Calculated properties

Within HSE06 hybrid DFT, Cs3Au3P2 [R-3m, #166] (+1.5% [11-20] uniaxial strain) is found to have a wavenumber of the lowest-lying optical phonon at the Brillouin zone centre (negative if imaginary) of 26.33 1/cm.
Within optB88-vdW, Te [P3121, #152] is found to have a wavenumber of the lowest-lying optical phonon at the Brillouin zone centre (negative if imaginary) of 82.27 1/cm.
Cd2PbS2Se [P1, #1] (fixed Cd2HgS2Se cell) was studied in r2SCAN meta-GGA, where its wavenumber of the lowest-lying optical phonon at the Brillouin zone centre (negative if imaginary) equals 21.65 1/cm.
Within PET-OMat-S+D3(BJ) (machine-learned potential), antiperovskite Ca3SnO [Pm-3m, #221] ((110) in-plane biaxial strain of +1.5%) is found to have a wavenumber of the lowest-lying optical phonon at the Brillouin zone centre (negative if imaginary) of 107.4 1/cm.
LaAgSeTe [R-3m, #166] was studied in DFT (PBEsol), where its wavenumber of the lowest-lying optical phonon at the Brillouin zone centre (negative if imaginary) equals 15.68 1/cm.
ZrNbMoPd [F-43m] was studied in DFT (PBEsol), where its wavenumber of the lowest-lying optical phonon at the Brillouin zone centre (negative if imaginary) equals 153.4 1/cm, its electron-phonon coupling constant λ equals 0.440 and its electron mean free path λ (300 K) equals 4.105 nm.
As measured, BaCO3 (aragonite type, Pnma) at ambient pressure has a refractive index of 1.62 (average over the principal directions). Within r2SCAN meta-GGA, monoclinic BaCO3 (pressurized to 12 GPa) is found to have a wavenumber of the lowest-lying optical phonon at the Brillouin zone centre (negative if imaginary) of 108.4 1/cm, an ε∞ (isotropic average) of 3.291 and an isotropically averaged refractive index n(λ → ∞) of 1.814.
Within GFN1-xTB (tight binding), ordered AlAs0.8Sb0.2 [I-4, #82] is found to have a wavenumber of the lowest-lying optical phonon at the Brillouin zone centre (negative if imaginary) of 65.00 1/cm.
When unstrained InSb (F-43m) is measured, the thermal conductivity is 20 W/(m K) (300 K), the thermal conductivity is 0.18 W/(cm K) (300 K) and the thermal conductivity is 15.5 W/(m K) (lattice part). Within r2SCAN meta-GGA, InSb ((111) in-plane biaxial strain of +1.5%) is found to have a wavenumber of the lowest-lying optical phonon at the Brillouin zone centre (negative if imaginary) of 167.9 1/cm, a directionally averaged lattice thermal conductivity κL at 300 K of 14.84 W/m-K, a basal-plane (⊥ c) lattice thermal conductivity at T = 300 K of 14.63 W/m-K, a κph ∥ c at 300 K of 15.25 W/m-K and a Tr(κL)/3 at 300 K with zero isotopic mass variance of 14.93 W/m-K.
Within DFT (PBEsol), Hg6S3Se2Te [P31m] is found to have a wavenumber of the lowest-lying optical phonon at the Brillouin zone centre (negative if imaginary) of 20.23 1/cm, a directionally averaged lattice thermal conductivity κL at 300 K of 0.536 W/m-K, a basal-plane (⊥ c) lattice thermal conductivity at T = 300 K of 0.529 W/m-K, a κph ∥ c at 300 K of 0.549 W/m-K and a Tr(κL)/3 at 300 K with zero isotopic mass variance of 0.537 W/m-K.
Within MACE-MPA-0 (machine-learned potential), Ba2MgRh [R3m, #160] is found to have a wavenumber of the lowest-lying optical phonon at the Brillouin zone centre (negative if imaginary) of 50.54 1/cm.
SrLa2Ga3 [P4/mmm] was studied in PET-OMat-S (machine-learned potential), where its wavenumber of the lowest-lying optical phonon at the Brillouin zone centre (negative if imaginary) equals 54.67 1/cm.
Within r2SCAN meta-GGA, TiAs [P-6m2, #187] ((0001) in-plane biaxial strain of -2%) is found to have a wavenumber of the lowest-lying optical phonon at the Brillouin zone centre (negative if imaginary) of 259.2 1/cm.
Cr3MnGa2 [P4mm, #99] was studied in DFT (PBEsol), where its wavenumber of the lowest-lying optical phonon at the Brillouin zone centre (negative if imaginary) equals 135.6 1/cm.
Sr4PBiO [I4mm, #107] was studied in r2SCAN meta-GGA, where its wavenumber of the lowest-lying optical phonon at the Brillouin zone centre (negative if imaginary) equals 57.68 1/cm, its ε∞ (isotropic average) equals 7.167 and its isotropically averaged refractive index n(λ → ∞) equals 2.677.
AlPS4 [I-4, #82] was studied in DFT-LDA, where its wavenumber of the lowest-lying optical phonon at the Brillouin zone centre (negative if imaginary) equals 109.9 1/cm.
RbBrF2 [R-3m, #166] ((0001) in-plane biaxial strain of -1.5%) was studied in HISS, where its wavenumber of the lowest-lying optical phonon at the Brillouin zone centre (negative if imaginary) equals 74.31 1/cm.
Within DFT (PBEsol), TlGaCl2F4 [C2/m] is found to have a wavenumber of the lowest-lying optical phonon at the Brillouin zone centre (negative if imaginary) of 58.49 1/cm.
Within r2SCAN+D3(BJ), HfSe2Br2 [C2/m, #12] is found to have a wavenumber of the lowest-lying optical phonon at the Brillouin zone centre (negative if imaginary) of 54.88 1/cm.
Within PET-MAD-S 1.6 (machine-learned potential), LiSr2CuAs2 [P-6m2, #187] is found to have a wavenumber of the lowest-lying optical phonon at the Brillouin zone centre (negative if imaginary) of 90.74 1/cm, a directionally averaged lattice thermal conductivity κL at 300 K of 3.679 W/m-K, a basal-plane (⊥ c) lattice thermal conductivity at T = 300 K of 3.894 W/m-K, a κph ∥ c at 300 K of 3.250 W/m-K and a Tr(κL)/3 at 300 K with zero isotopic mass variance of 3.722 W/m-K.
Within PET-OMat-S (machine-learned potential), NaZnP [P63/mmc] is found to have a wavenumber of the lowest-lying optical phonon at the Brillouin zone centre (negative if imaginary) of 54.55 1/cm.
Within MACE-MPA-0 (machine-learned potential), Rb2CdBr4 [I4/mmm, #139] (fixed Rb2CrBr4 cell) is found to have a wavenumber of the lowest-lying optical phonon at the Brillouin zone centre (negative if imaginary) of 23.44 1/cm.
Within PET-OMAD-S (machine-learned potential), CsCdZn3As3 [Pmm2, #25] is found to have a wavenumber of the lowest-lying optical phonon at the Brillouin zone centre (negative if imaginary) of -31.00 1/cm.
GaB4N4Sb [Imm2, #44] was studied in PET-MAD-S 1.6 (machine-learned potential) (remark: doubtful: it relaxed to a cell whose proportions differ from the given one's by over 8%), where its wavenumber of the lowest-lying optical phonon at the Brillouin zone centre (negative if imaginary) equals 18.71 1/cm.